First-principles data

## monoclinic ScNa3F6(001), film thickness 8.1 Å
LDA results
E_vac − E_VBM: 7.6 eV

## GeSe in R-3m, nanosheet, 2 layers thick
TPSS results
E_vac − E_VBM: 4.6 eV
measured: GeSe (orthorhombic (GeS-type, Pnma)): ionisation energy = 5.47 eV (photoemission)